{"formula": "Ta₃GaC", "sg": "Cmcm", "xc": "r²SCAN", "lattice constant a [Å]": 3.228, "lattice constant b [Å]": 10.80, "lattice constant c [Å]": 8.361, "density [g/cm³]": 14.23, "mean distance to the nearest neighbour [Å]": 2.273}
{"formula": "Cs2GeF2Cl4", "sg": "I4/mmm", "case": "at 2 GPa", "xc": "r²SCAN", "lattice constant a [Å]": 6.709, "lattice constant c [Å]": 10.09, "density [g/cm³]": 3.790, "mean distance to the nearest neighbour [Å]": 2.384, "shortest distance from F to its first shell of neighbours [Å]": 1.811, "longest distance from F to its first shell of neighbours [Å]": 1.811}
{"formula": "MgHf₂Rh", "sg": "P4mm", "case": "at 6 GPa", "xc": "revTPSS", "volume [Å³ per atom]": 17.8}
{"formula": "zinc-blende BP", "sg": "F-43m", "case": "-3.6% biaxial strain in the (111) plane", "xc": "PBEsol+D3(BJ)", "energy relative to the unstrained cell [meV/atom]": 47.95, "mean in-plane stress, positive in tension [GPa]": -19.57}
{"formula": "low-pressure Mg₃BN₃", "xc": "GGA-PBEsol", "lowest optical phonon at the zone centre (negative if imaginary) [cm⁻¹]": 49.23}
{"formula": "Cs₂ScInBr₆", "sg": "R-3", "xc": "LDA", "remark": "doubtful", "mean electron effective mass [electron masses]": 1.28}
{"formula": "NiAs-type ScTe", "case": "uniaxial [11-20] strain of +1.5%", "xc": "r2SCAN+SOC", "volume [Å³ per atom]": 25.8}
{"formula": "InGa2Sb3", "sg": "C222", "xc": "GGA-PBEsol", "formation energy [eV per atom]": -0.09}
{"formula": "TaVWRu", "sg": "P4mm", "xc": "MACE-MPA-0 (machine-learned potential)", "bulk modulus [GPa]": 264}
{"formula": "MgHfN₂", "sg": "R-3m", "case": "at 2.5 GPa", "xc": "SCAN0", "calculated smallest direct gap [eV]": 4.544}
{"formula": "β-Al₂TiO₅", "sg": "Cmcm", "case": "uniaxial [001] strain of -2%", "xc": "r²SCAN", "energy relative to the unstrained cell [meV/atom]": 3.263, "uniaxial stress, positive in tension [GPa]": -5.300}
{"formula": "Mg₂Zn₄S₂TeSe₃", "sg": "C2", "xc": "GGA-PBEsol", "bulk modulus [GPa]": 59}
{"formula": "V₇Re", "sg": "I4/mmm", "xc": "HSE", "remark": "without LO-TO splitting", "highest zone-center phonon frequency [cm⁻¹]": 302}
{"formula": "LiAgAl₂S₄", "sg": "I-4", "xc": "HSE", "volume [Å³ per atom]": 20.6}
{"formula": "Sc₂MoAl₂Ga", "sg": "C2/m", "case": "under +3.6% shear between [010] and [100]", "xc": "r²SCAN", "mean distance to the nearest neighbour [Å]": 2.774, "shortest distance from Sc to its first shell of neighbours [Å]": 3.044, "longest distance from Sc to its first shell of neighbours [Å]": 3.394}
{"formula": "Ti₆HfNb₂In₃", "sg": "Cmmm", "case": "under biaxial strain of -1.2% in the (001) plane", "xc": "GGA-PBEsol", "density of states within about 0.4 eV of the Fermi level [states/eV per atom]": 1.155, "energy relative to the unstrained cell [meV/atom]": 2.423, "mean in-plane stress, positive in tension [GPa]": -1.748}
{"formula": "CrB-type YSi", "sg": "Cmcm", "case": "-1.6% uniaxial strain along [100]", "xc": "HSE", "calculated band gap [eV]": 0.00, "experiment": "unstrained YSi (Cmcm): band gap = 0 eV (metallic, no gap)"}
{"formula": "Ta4WRu3", "sg": "P4/mmm", "xc": "MACE-MPA-0 (machine-learned potential)", "elastic constant C44 [GPa]": 69.86, "Poisson's ratio (Hill average)": 0.380}
{"formula": "SrMgYWO6", "sg": "Cm", "case": "on the lattice of CaMgYWO6", "xc": "LDA", "density of states within about 0.2 eV of the Fermi level [states/eV per atom]": 0.514}
{"formula": "Nb₂Ge₃", "sg": "I4/mmm", "case": "constrained to the W₂Ge₃ lattice", "xc": "r²SCAN", "resistivity at 300 K [μΩ cm]": 40.5}
{"formula": "SnPtO₄", "sg": "I4₁md", "xc": "HSE", "remark": "without LO-TO splitting", "highest zone-center phonon frequency [cm⁻¹]": 804}
{"formula": "SrH2CdO2Cl2", "sg": "P3m1", "xc": "HSE", "calculated band gap [eV]": 4.61}
{"formula": "NaZnSeH", "sg": "R-3m", "xc": "GGA-PBEsol", "volume [Å³ per atom]": 18.0}
{"formula": "MoInO₄", "sg": "Cmmm", "xc": "PBEsol+SOC", "largest spin moment on one atom [μB]": 0.897, "largest orbital moment on one atom, in size [μB]": 0.040}
{"formula": "Ba2Bi2O2Te2S", "sg": "C2/m", "xc": "MS0", "remark": "doubtful", "mean electron effective mass [electron masses]": 0.27}
{"formula": "MgYPdCu", "sg": "F-43m", "xc": "LDA", "calculated band gap [eV]": 0.00}
{"formula": "Ba₂OTe", "sg": "P4/nmm", "xc": "HSE", "calculated smallest direct gap [eV]": 2.661, "experiment": "optical gap = 2.93 eV (for light polarised perpendicular to c, at an unstated temperature, by optical absorption, on a thin flake of a single crystal)"}
{"formula": "Zn₄SSeTe₂", "sg": "Cm", "xc": "DD-r2SCANH", "calculated band gap [eV]": 1.66}
{"formula": "CdZnIn₄O₈", "sg": "R3m", "case": "under biaxial strain of +0.8% in the (0001) plane", "xc": "HSE", "strain normal to the (0001) plane [%]": -0.741}
{"formula": "CuSeO3", "sg": "P-1", "xc": "r2SCAN+D3(BJ)", "remark": "not the ground state", "formation energy [eV per atom]": -0.71, "experiment": "CuSeO3 (phase not stated): formation enthalpy = -386.9 kJ/mol (single crystal, 298.15 K, solution calorimetry)"}
{"formula": "Ba5SSe4", "sg": "Immm", "xc": "LDA", "remark": "doubtful", "mean electron effective mass [electron masses]": 0.37}
{"formula": "PtAu₂Cu₉", "sg": "P-3m1", "xc": "HSE", "volume [Å³ per atom]": 13.2}